DFT results

ordered Cs$_{0.5}$Rb$_{0.25}$K$_{0.25}$CdP [C2/m, No. 12], under biaxial strain of +2% in the (010) plane by HSE12s → computed smallest valence-to-conduction band gap at the same k-point 0.814 eV
SnCa$_3$O$_5$ [I4/mcm, No. 140] by DD-PBE0 → computed smallest valence-to-conduction band gap at the same k-point 3.312 eV
Bi$_2$Ba$_5$O$_2$ [P4/mmm, No. 123] by MS-B86bl → computed smallest valence-to-conduction band gap at the same k-point 0.375 eV
r-BN by HSE06 → computed smallest valence-to-conduction band gap at the same k-point 6.128 eV, hole conductivity effective mass (directional harmonic mean) 0.878 m0; vs experiment: BN (hexagonal (layered), P63/mmc): smallest direct gap 6.42 eV (film, 300 K, photocurrent excitation spectroscopy)
K$_3$SF [Pm-3m, No. 221] by SCAN → computed smallest valence-to-conduction band gap at the same k-point 3.143 eV
HgPbSe2 [P-4m2] by HSE06 → computed smallest valence-to-conduction band gap at the same k-point 1.321 eV
SnMg$_2$K$_2$Rb$_2$Si [Amm2] by HSE06 → computed smallest valence-to-conduction band gap at the same k-point 0.758 eV
BiLiBa [P6$_3$/mmc, No. 194], +1.8% [0001]/[1-100] shear strain by QSGW → computed smallest valence-to-conduction band gap at the same k-point 1.182 eV
CdSnO3 [R-3c] by DD-r2SCANH → computed smallest valence-to-conduction band gap at the same k-point 3.089 eV, median optical transition energy E$_{med}$ 10.64 eV; vs experiment: CdSnO3 (Pnma): band gap 3.0 eV (powder)
Pt$_2$TiS$_6$ [R-3, No. 148], at 3 GPa by HSE06+D3 → computed smallest valence-to-conduction band gap at the same k-point 1.569 eV, hole conductivity effective mass (directional harmonic mean) 0.656 m0
GaAuS$_2$ [I-42d, No. 122] by MN12-SX → computed smallest valence-to-conduction band gap at the same k-point 0.972 eV, hole conductivity effective mass (directional harmonic mean) 0.329 m0
WBa$_3$O$_6$ [Fm-3m, No. 225] by HSE06@PBE → computed smallest valence-to-conduction band gap at the same k-point 4.446 eV
C$_3$H$_9$ClSi [P2$_1$/m, No. 11] by r2SCAN+rVV10+SOC → computed smallest valence-to-conduction band gap at the same k-point 6.374 eV
MgTlSbBr$_6$ [P312, No. 149] by GLLB-SC → computed smallest valence-to-conduction band gap at the same k-point 4.369 eV
ordered Mg$_{0.4}$Cd$_{0.2}$Zn$_{0.4}$Se [I-4m2, No. 119], +3.6% axial strain in the [100] direction by r2SCAN+D4 → computed smallest valence-to-conduction band gap at the same k-point 1.980 eV
Ag$_3$P$_{11}$ [Cm, No. 8], under biaxial strain of -1% in the (100) plane by HSE06 → computed smallest valence-to-conduction band gap at the same k-point 1.859 eV, median optical transition energy E$_{med}$ 4.788 eV
KPF6 [R-3], +3.6% shear strain between [0001] and [11-20] by HISS (remark: doubtful: the cell may not be fully relaxed) → computed smallest valence-to-conduction band gap at the same k-point 11.41 eV, hole conductivity effective mass (directional harmonic mean) 5.592 m0
Sr$_2$Ge$_3$Se$_8$ [C2/m, No. 12], at 4 GPa by HSE06 → computed smallest valence-to-conduction band gap at the same k-point 0.473 eV
B8 BaO, under biaxial strain of -1.6% in the (11-20) plane by r²SCAN → computed smallest valence-to-conduction band gap at the same k-point 2.885 eV; vs experiment: unstrained BaO (NaCl type, Fm-3m): smallest direct gap 3.98 eV (single crystal, 2 K, direct gap at X point)
In$_2$MgSe$_2$Te$_2$ [C2, No. 5], under biaxial strain of -2.4% in the (001) plane by GW (G₀W₀@HSE06) → computed smallest valence-to-conduction band gap at the same k-point 2.240 eV
C$_3$H$_5$N$_3$O$_8$ [Cmc2$_1$, No. 36] by HSE06+D3(BJ) → computed smallest valence-to-conduction band gap at the same k-point 5.786 eV
HfAu$_2$BaTe$_4$ [I222, No. 23] by B1WC → computed smallest valence-to-conduction band gap at the same k-point 2.101 eV
KNbO3 [Pm-3m] by HSE06 → computed smallest valence-to-conduction band gap at the same k-point 3.563 eV
fcc Ar, at 3 GPa by HSE06+D3 → computed smallest valence-to-conduction band gap at the same k-point 10.74 eV; vs experiment: Ar (Fm-3m) at ambient pressure: band gap 14.15 eV
TiBeCdSe$_4$ [I-4, No. 82] by LDA → computed smallest valence-to-conduction band gap at the same k-point 1.476 eV
wolframite-type MgWO4 [P2/c], +0.5% biaxial strain in the (001) plane by r2SCAN+rVV10 → computed smallest valence-to-conduction band gap at the same k-point 3.799 eV; vs experiment: unstrained MgWO4 (wolframite, P2/c): band gap 4.06 eV (direct, optical absorption)
Ba3In2As2P2 [Cm], +0.75% biaxial strain in the (001) plane by GW (G₀W₀@r2SCAN) → computed smallest valence-to-conduction band gap at the same k-point 1.020 eV
ordered Sn$_{0.2}$Si$_{0.8}$C [Cm, No. 8] by PBEsol → computed smallest valence-to-conduction band gap at the same k-point 1.282 eV
SbScO$_3$ [R3m, No. 160] by MS2 → computed smallest valence-to-conduction band gap at the same k-point 3.741 eV
Hg$_3$PbSSe$_3$ [P3m1, No. 156], (0001) in-plane biaxial strain of -4.5%, no out-of-plane cell relaxation by PBE0 (remark: doubtful) → computed smallest valence-to-conduction band gap at the same k-point 1.426 eV
Li$_2$GeTe$_3$ [Imm2, No. 44] by SCAN0 (remark: doubtful) → computed smallest valence-to-conduction band gap at the same k-point 1.501 eV
Zn$_2$Pb$_3$CdO$_6$ [Cmm2, No. 35], with the lattice vectors of CdSn$_3$Zn$_2$O$_6$ by HSE06 → computed smallest valence-to-conduction band gap at the same k-point 1.453 eV